Simulation summary

According to PBEsol+D3(BJ), orthorhombic AuBiCl4 (Cmmm) (P = 6 GPa) has a calculated bandgap energy of 1.1 eV.
At the HSE06 level, trigonal HfSSe (P3m1) shows a calculated bandgap energy of 1.2 eV.
According to LDA, 2H-zinc(II) selenide has a calculated bandgap energy of 1.3 eV. Measurements on ZnSe (P63mc) find a band gap of 2.8 eV (wurtzite).
At the GW (G0W0@PBE) level, wurtzite AlN (P63mc) shows a calculated bandgap energy of 5.6 eV. Measurements on AlN (P63mc) find a band gap of 6.0 eV (direct).
At the PBE level, tetragonal LiAg3Cl2Br2 (P4mm) (ε_[100] = -2%, uniaxial) shows a calculated bandgap energy of 0.8 eV.
At the HSE06 level, MnS (Cmc21) shows a calculated bandgap energy of 3.5 eV.
At the HSE06@PBE level, monoclinic Si3Ge5 (Pm) shows a calculated bandgap energy of 0.8 eV.
According to optB88-vdW, monoclinic Ga3AlO6 (Cm) ((001) plane strained biaxially by -0.8%) has a calculated bandgap energy of 2.8 eV. In the lab, Al0.5Ga1.5O3 (alloy, monoclinic beta, C2/m) shows a band gap of 5.15 eV (film, XPS energy loss onset).
At the HSE06@PBE level, Li2TaNbS6 (R3) (+1% biaxial strain in the (0001) plane) shows a calculated bandgap energy of 1.8 eV.
According to revTPSS, Ti8Si5Ge3 (Cm) has a calculated bandgap energy of 0.0 eV.
At the r2SCAN0 level, tetragonal SrSnHf2O6 (P4/mmm) shows a calculated bandgap energy of 5.2 eV.
At the LDA level, delta-MoN (P63mc) (-3.6% biaxial strain in the (0001) plane) shows a calculated bandgap energy of 0.0 eV. In the lab, unstrained MoN (P63mc) shows a band gap of 0 eV (a metal, no gap).
According to r²SCAN, rock-salt hafnium monocarbide (ε_[001] = +1.5%, uniaxial) has a calculated bandgap energy of 0.0 eV.
According to PBEsol, Y2Hf2O7 (C2/m) has a calculated bandgap energy of 4.3 eV.
At the GW (G0W0@PBEsol) level, cubic Sn2ZrTiO6 (Fm-3m) shows a calculated bandgap energy of 2.1 eV.
According to PBEsol, tetragonal HfTi3 (P4/mmm) (shear strain of +2.25% between the [110] and [001] directions) has a calculated bandgap energy of 0.0 eV.
At the WC level, SrPbCl4 (R-3m) (+1.5% uniaxial strain along [11-20]) shows a calculated bandgap energy of 4.1 eV.
According to r2SCANh, YIn4N5 (C2/m) has a calculated bandgap energy of 1.4 eV.
According to WC, rhombohedral PtCo3Si4 (R3) has a calculated bandgap energy of 0.0 eV.
According to vdW-DF2, diamond cubic silicon has a calculated bandgap energy of 0.9 eV. In experiments on it, the band gap is 1.12 eV (cubic, 298 K).
According to HSE06, rhombohedral YCdInO4 (R3m) has a calculated bandgap energy of 2.5 eV.
According to optB88-vdW, tetragonal MgTa11Si8 (P4/m) has a calculated bandgap energy of 0.0 eV.
At the PBE level, trigonal MgCdZnO3 (P3m1) (ε_[1-100] = +0.75%, uniaxial) shows a calculated bandgap energy of 1.0 eV.
According to PBE, cubic La2CdS4 (Fd-3m) (fixed Lu2CdS4 cell) has a calculated bandgap energy of 1.0 eV. When unstrained La2CdS4 (Th3P4 type, I-43d) is measured, the optical gap is 2.6 eV (approximate, optical absorption).
At the PBEsol level, RuIrSi4 (P4/mmm) (on the lattice of RuCoSi4) shows a calculated bandgap energy of 0.0 eV.
According to PBEsol0, orthorhombic LiSiH3O3 (Pna21) has a calculated bandgap energy of 6.9 eV.
According to HSE06@PBE, rhombohedral tungsten dioxide (WO2) (R3m) has a calculated bandgap energy of 1.8 eV.
At the PBEsol level, hexagonal In2GaAlSe6 (P-6m2) (P = 1.5 GPa) shows a calculated bandgap energy of 0.0 eV.
At the HSE06@PBE level, trigonal Na3LiS4 (P-3m1) (+2.4% biaxial strain in (0001), no Poisson relaxation) shows a calculated bandgap energy of 2.4 eV.
At the LAK level, tetragonal Ba4PbSn5O15 (P4/mmm) (shear strain of +6.75% between the [100] and [001] directions) shows a calculated bandgap energy of 1.9 eV.
According to HSE06, orthorhombic copper antimony disulfide (CuSbS2) (Pnma) (shear strain of +1.8% between the [100] and [001] directions) has a calculated bandgap energy of 1.5 eV. In experiments on unstrained CuSbS2 (Pnma), the band gap is 1.5 eV.
At the r²SCAN level, CdGaSe2Br (P2/m) shows a calculated bandgap energy of 0.5 eV.